PET-OMat-S (machine-learned potential) run on titanium iron tin carbide Ti₃Fe₆Sn₂C (space group P3̄m1) finished: volume = 12.7 Å³ per atom
PBEsol run on Na6SnWO8 (space group P2), +2.4% biaxial strain in the (001) plane finished: volume = 12.8 Å³ per atom
GFN1-xTB (tight binding) run on columbium, external pressure of 15 GPa finished: volume = 17.2 Å³ per atom [observed: Nb (Im-3m) at ambient pressure: volume = 18.56 Å³/atom (diffraction)]
PBEsol run on strontium acetylide-I finished: volume = 18.5 Å³ per atom [observed: volume = 19.09 Å³/atom (diffraction)]
PBE+D3(BJ) run on NbSSe (space group P6̄m2), under biaxial strain of -0.75% in the (0001) plane finished: volume = 19.1 Å³ per atom
r2SCAN run on scandium indium nitride ScInN₂ (space group P4/mmm), -1% [110] uniaxial strain finished: volume = 12.1 Å³ per atom
vdW-DF-cx run on intermetallic Au₂CuSn (space group Pmm2) finished: volume = 17.6 Å³ per atom
PW91 run on CSi₂Sn₂ (space group R3m) finished: volume = 22.4 Å³ per atom
PET-OMat-S (machine-learned potential) run on Cs₂P₂Si (space group Ibam), -1% [010] uniaxial strain finished: volume = 34.3 Å³ per atom [observed: unstrained Cs2P2Si (Ibam): volume = 32.66 Å³/atom (diffraction)]
BLYP run on rutile titanium(IV) oxide (space group P4₂/mnm) finished: volume = 11.0 Å³ per atom [observed: volume = 10.38 Å³/atom (diffraction)]
MACE-MPA-0 (machine-learned potential) run on La₂MoN₂O₂ (space group P6̄m2) finished: volume = 16.3 Å³ per atom
PET-OMat-S (machine-learned potential) run on Zr2NbRu3Si3 (space group Amm2) finished: volume = 15.7 Å³ per atom
PBE run on Ce₂O₈SiSn (space group I4̄m2), under biaxial strain of -1% in the (110) plane finished: volume = 14.2 Å³ per atom
LDA run on Al₂AsP (space group P3m1) finished: volume = 21.1 Å³ per atom
LDA run on palladium monosilicide (space group P2₁3) finished: volume = 13.8 Å³ per atom [observed: PdSi (Pnma): volume = 14.51 Å³/atom (diffraction)]
PET-OMat-S (machine-learned potential) run on indium aluminum antimonide In₆AlSb₇ (space group R3), under biaxial strain of -2.4% in the (0001) plane finished: volume = 34.3 Å³ per atom
MACE-MPA-0+D3(BJ) (machine-learned potential) run on tungsten molybdenum sulfide WMoS₄ (space group P3̄m1), under biaxial strain of +1% in the (0001) plane finished: volume = 18.1 Å³ per atom
vdW-DF-cx run on molybdenum platinum selenide MoPtSe₄ (space group P6̄m2) finished: volume = 20.6 Å³ per atom
r2SCAN run on Ti3Cu2Ru (space group Pmmn) finished: volume = 14.5 Å³ per atom
EAM (force field) run on CsCl-type cobalt monoaluminide, external pressure of 20 GPa finished: volume = 11.8 Å³ per atom
PBEsol run on indium aluminum antimonide In₄AlSb₅ (space group R3m) finished: volume = 33.5 Å³ per atom
MACE-MPA-0 (machine-learned potential) run on In5AlN5P (space group P3m1) finished: volume = 16.5 Å³ per atom
PBE run on intermetallic WMoAl₁₀ (space group P312), -0.5% [112̄0] uniaxial strain finished: volume = 15.4 Å³ per atom
PET-OMAD-S+D3(BJ) (machine-learned potential) run on As3Sb (space group Pm), at 1 GPa finished: volume = 21.6 Å³ per atom